First-principles data

We ran r2SCAN+U+rVV10 on copper(II) chromate (space group Cmcm, #63) and found that its mean atomic volume is 11.5 Å^3/atom. When CuGa3As2Se2 (space group P-4m2) is calculated with r2SCAN+rVV10, the mean atomic volume is 22.0 Å^3/atom. We ran r2SCAN on chalcopyrite silver gallium selenide and found that its mean atomic volume is 24.9 Å^3/atom. As measured, AgGaSe2 (I-42d) has a volume of 24.42 Å³/atom (diffraction). When ordered ZnTe0.25Se0.75 (space group R3m, #160) is calculated with r2SCAN, the mean atomic volume is 24.1 Å^3/atom. We ran r2SCAN+rVV10 on N2H11PO8S (space group Pc, #7) and found that its mean atomic volume is 8.7 Å^3/atom. We ran r2SCAN on Th3As2N2 (space group C2/m) and found that its mean atomic volume is 22.6 Å^3/atom. We ran HSE06 on BaCoTeO6 (space group P312) and found that its mean atomic volume is 14.3 Å^3/atom. When Ti2PbO6 (space group C2/m, #12) is calculated with HSE06, the mean atomic volume is 11.9 Å^3/atom. When α-arsenic telluride is calculated with r2SCAN+D4, the mean atomic volume is 29.6 Å^3/atom. When it is measured, the volume is 28.45 Å³/atom (diffraction). We ran r2SCAN on Al2GeS (space group I-42d, #122) and found that its mean atomic volume is 21.9 Å^3/atom. When La4N2Cl (space group P-3m1, #164) (non-spin-polarized) is calculated with r2SCAN+rVV10, the mean atomic volume is 23.5 Å^3/atom. We ran r2SCAN on Ga2Co3 (space group P4/mmm, #123) and found that its mean atomic volume is 11.6 Å^3/atom. When chalcopyrite-type CuPN2 is calculated with r2SCAN+rVV10, the mean atomic volume is 9.5 Å^3/atom. When Ba2OTe (space group P4/nmm, #129) is calculated with r2SCAN, the mean atomic volume is 37.1 Å^3/atom. Experiment gives it a volume of 31.49 Å³/atom (200 K, diffraction). When V5Te4 (space group C2/m, #12) is calculated with r2SCAN, the mean atomic volume is 22.4 Å^3/atom. When Al6Fe5 (space group Immm, #71) is calculated with r2SCAN, the mean atomic volume is 13.3 Å^3/atom. We ran r2SCAN on Na3AlF6 (space group Immm) and found that its mean atomic volume is 12.3 Å^3/atom. In experiments on Na3AlF6 (P21/c), the volume is 11.74 Å³/atom (diffraction). When Y3Ba5S8 (space group R-3m, #166) is calculated with r2SCAN, the mean atomic volume is 27.6 Å^3/atom. When FeCuPb2Sr2O6 (space group Pnc2, #30) is calculated with HSE06, the mean atomic volume is 15.6 Å^3/atom. In the lab, it shows a volume of 15.34 Å³/atom (diffraction). When FeNbSi (space group Pnma, #62) is calculated with r2SCAN, the mean atomic volume is 13.9 Å^3/atom. When Sc3S2 (space group R-3m, #166) is calculated with r2SCAN, the mean atomic volume is 19.6 Å^3/atom. We ran r2SCAN on CrAlSbO6 (space group P42nm, #102) and found that its mean atomic volume is 9.9 Å^3/atom. When Ca4Li2Si4O13 (space group P-1, #2) is calculated with r2SCAN, the mean atomic volume is 13.0 Å^3/atom. We ran r2SCAN+rVV10 on Bi3Ba5O (space group I4/mcm, #140) and found that its mean atomic volume is 38.3 Å^3/atom.